Calculated properties

LDA gives MgZnO2 (space group P4/mmm) (+1.5% biaxial strain in the (001) plane) a volume of 9.6 Å³/atom.
Measurements on unstrained ZrO2 (P42/nmc) find a volume of 11.16 Å³/atom (diffraction). rigid-ion Morse (force field) gives zirconium(IV) oxide (space group P4_2/nmc, #137) (-2% uniaxial strain parallel to [110]) (remark: doubtful) a volume of 10.9 Å³/atom.
When unstrained InP (F-43m) is measured, the volume is 25.41 Å³/atom (diffraction). PBE+D3(BJ) predicts that zinc-blende InP (space group F-43m) (-2% uniaxial strain along [111]) has a volume of 25.5 Å³/atom.
RPBE gives KMgBi intermetallic (space group P4/nmm, #129) a volume of 36.4 Å³/atom.
PBE gives potassium niobium hydride (KNbH3) (space group Pm-3m, #221) a volume of 12.6 Å³/atom.
SevenNet-l3i5 (machine-learned potential) gives LuScSi2O7 (space group C2) (-2.25% uniaxial strain along [100]) a volume of 12.1 Å³/atom.
WC predicts that zirconium hafnium nitride (Zr3Hf3N8) (space group R-3m, #166) has a volume of 13.2 Å³/atom.
PBE predicts that cadmium mercury selenide (CdHg5Se6) (space group C2, #5) has a volume of 28.6 Å³/atom.
EAM (force field) gives FeCoPtNi intermetallic (space group Pm, #6) a volume of 11.8 Å³/atom.
When NbAs (I41md) is measured, the volume is 17.39 Å³/atom (diffraction). CHGNet 0.3.0 (machine-learned potential) predicts that NbAs (space group P-6m2) has a volume of 17.9 Å³/atom.
PBEsol predicts that W2Mo intermetallic (space group I4/mmm, #139) has a volume of 15.6 Å³/atom.
rVV10 gives Bi2TeSe (space group P3m1, #156) a volume of 33.6 Å³/atom.
PBEsol predicts that mercury zinc selenide (Hg4ZnSe5) (space group R3m, #160) (+2% uniaxial strain parallel to [0001]) has a volume of 27.8 Å³/atom.
PBEsol predicts that Ge2SiN4 (space group Pm) (+3% biaxial strain in the (001) plane) has a volume of 12.1 Å³/atom.
PET-OMAD-S (machine-learned potential) gives indium gallium nitride (InGaN2) (space group P-6m2, #187) a volume of 13.1 Å³/atom.
EAM (force field) predicts that Ni3Cu intermetallic (space group I4/mmm, #139) has a volume of 11.3 Å³/atom.